Simulation summary

[PBE] PbZn2S2Se (space group No. 156): formation enthalpy = -0.57 eV/atom
[LAK] 2H-InCuO2 (space group No. 194), at 3 GPa: cell volume per atom = 13.9 Å3/atom; vs experiment: InCuO2 (R-3m) at ambient pressure: volume = 13.60 Å³/atom (diffraction)